t-tellurium by r2SCAN+D3(BJ)-ATM → Hill-averaged shear modulus GH 14.67 GPa, Hill-averaged Young's modulus 35.74 GPa, C11 28.57 GPa, C12 6.91 GPa, C13 20.98 GPa [observed: shear modulus 15.4 GPa, Young's modulus 41.4 GPa, C11 32.8 GPa (trigonal, adiabatic), C12 8 GPa, C13 24.9 GPa (trigonal, single crystal, 298 K)]
beta-indium monoselenide, (0001) plane strained biaxially by +1.5% by MACE-MPA-0+D3(BJ) (machine-learned potential) (remark: without LO-TO splitting) → maximum zone-center phonon frequency (no LO-TO splitting) 214 cm⁻¹ [observed: unstrained InSe (P63/mmc): highest zone-centre phonon 227 cm⁻¹ (micro-Raman at room temperature)]
Rb2Sn2H5Br (#123) by revPBE (remark: doubtful) → DOS near EF (about ±0.2 eV) 0.057 states/eV per atom
MnVP2 (#31), uniaxially strained by -3% along [100] by DFT-PBEsol → maximum distance from V to its first-shell neighbors 2.384 Å, average lateral strain 0.752 %
chalcopyrite zinc tin phosphide by DFT-PBEsol → CBM effective mass 0.07 m_e
TiZrS4 (P3m1), -0.75% uniaxial strain along [11-20] by PBE+D3(BJ) → average lateral strain 0.141 %
Mn2SiTeO7 (#8), under biaxial strain of -2.4% in the (001) plane, other dimensions fixed by WC → highest spin magnetic moment among all atomic sites 3.579 μ_B
In8P3NAs4 (#160) by revPBE → V/N 27 Å3/atom
YGaAl2O6 (#8) by DFT-PBEsol → enthalpy of formation -2.9 eV/atom
PtSTe (Cm), +3% uniaxial strain along [010], other dimensions held by DFT (LDA) → DOS near EF (about ±0.4 eV) 0.307 states/eV per atom
ε-dititanium nitride by MACE-MPA-0 (machine-learned potential) → minimum optical phonon frequency ω_min at the Γ point (imaginary modes negative) 99.31 cm⁻¹
dhcp palladium, initial space group P63/mmc by DFT-PBEsol → DOS near EF (about ±0.2 eV) 2.142 states/eV per atom, mean Fermi velocity ⟨vF⟩ 2.377 10⁵ m/s, E − E_fcc 12.91 meV/atom